Calculated properties

With HSE06+D3, we obtain for triclinic ordered InTe₀.₂₅Se₀.₂₅S₀.₅ (P1, triclinic) (ordered Cm structure with 30% unlike-atom pairs) a calculated Eg of 1.35 eV.
Calculations on cubic GaSb (F-43m, cubic) (keeping the InSb lattice) with HSE06 yield a calculated Eg of 0.00 eV. Experimentally, unstrained GaSb (zincblende, F-43m) has a band gap of 0.75 eV (300 K, direct).
With r2SCAN, we obtain for GeSe2 (I-42d) a calculated Eg of 1.99 eV. Measurements on GeSe2 (amorphous) find an optical gap of 2.1 eV (298 K).
Calculations on monoclinic SrCF (C2/m, monoclinic) ((001) in-plane biaxial strain of -1.5%) with GW (G0W0 from HSE06) yield a calculated Eg of 6.72 eV.
Calculations on orthorhombic MgLa₃N (Pmmm, orthorhombic) with v2-sregTM yield a calculated Eg of 0.00 eV.
With HISS, we obtain for tetragonal ordered PdCoSi₀.₇₅Ge₀.₂₅ (I4mm, tetragonal) (keeping the Pd₄Pt₄Si₃Ge lattice) a calculated Eg of 0.00 eV.
Calculations on monoclinic ordered MgHf₀.₅Zr₀.₅N₂ (P2/m, monoclinic) ((001) in-plane biaxial strain of -1%) with r2SCANh yield a calculated Eg of 2.07 eV.
With MS1, we obtain for Pb4SSeTe2 (Imma) (+4.5% shear strain between [010] and [001]) a calculated Eg of 0.43 eV.
With HSE06, we obtain for AgCu2AsSe3S (Cm) a calculated Eg of 0.57 eV.
Calculations on monoclinic ordered NiMo₀.₇₅W₀.₂₅S₄ (C2, monoclinic) with HSE06 yield a calculated Eg of 0.00 eV.
Calculations on rhombohedral LaOF (R-3m, rhombohedral) with QSGW yield a calculated Eg of 7.46 eV.
Calculations on tetragonal ordered W₀.₇₅Mo₀.₂₅O₃ (I4mm, tetragonal) (pressure: 12 GPa) with HSE06 yield a calculated Eg of 1.53 eV.
With HSE06, we obtain for monoclinic Pb₂ScNbO₆ (C2/m, monoclinic) a calculated Eg of 3.41 eV. Experiment gives Pb2ScNbO6 (alloy, Pm-3m) a band gap of 3.2 eV (optical absorption edge).
With BEEF-vdW, we obtain for TaCo4Cu (F-43m) (+3% biaxial strain in the (001) plane) a calculated Eg of 0.00 eV.
Calculations on orthorhombic Yb₂AgAuIn₄ (Amm2, orthorhombic) (+3% uniaxial strain parallel to [010]) with HSE06 yield a calculated Eg of 0.00 eV.
Calculations on monoclinic C₃H₉ClSi (P2₁/m, monoclinic) ((100) in-plane biaxial strain of +3%) with HSE12s yield a calculated Eg of 7.24 eV.